InGa2AsSb2 [Cm] / PET-MAD-S 1.6 (machine-learned potential) / formation enthalpy: -0.27 eV atom⁻¹
Ge3Sn [R3m] / DFT-LDA / DOS within ~0.2 eV of E_F: 0.043 states/eV per atom
tetragonal Mg3BN3 [#123] / HISS / calculated E_g: 2.06 eV
orthorhombic InAl2NAs2 [#44], -2.25% equibiaxial strain in (100) / r2SCAN+SOC / strain energy: 12.05 meV/atom / mean in-plane stress (negative in compression): -4.404 GPa
triclinic IBrCl2 [#2], at 4 gigapascals / DFT-LDA / calculated E_g: 0.77 eV
rhombohedral MgZn6Se6Te [#160] / r2SCAN meta-GGA / electron band mass: 0.13 m0
cubic SnSTe [#216] / DFT-LDA / DOS within ~0.4 eV of E_F: 0.356 states/eV per atom
Ti5Mo [P4/mmm] / r2SCAN meta-GGA / DOS within ~0.2 eV of E_F: 1.780 states/eV per atom / isotropically averaged Drude plasma energy: 4.862 eV / in-plane Drude plasma frequency: 5.540 eV / Drude ħω_p (c-axis component): 3.088 eV / ρ_0λ averaged over transport directions: 6.498 10⁻¹⁶ Ω m² / in-plane ρ_0 × λ (⊥ c): 4.993 10⁻¹⁶ Ω m²
tetragonal Ba2MgS2I2 [#139] / BLYP+D3(BJ) / Debye temperature from elastic wave velocities: 220.4 K
orthorhombic InGaBP3 [#44] / optB88-vdW / hole effective mass (harmonic mean over directions): 0.217 m0
monoclinic Cd5Se3Te2 [#12] / DFT-LDA / calculated E_g: 0.00 eV [expt.: CdSe0.6Te0.4 (hexagonal, P63mc): band gap = 1.55 eV (film, optical absorption)]
ScAuGaAl4 [P4/mmm] / HSE06 hybrid DFT / calculated E_g: 0.00 eV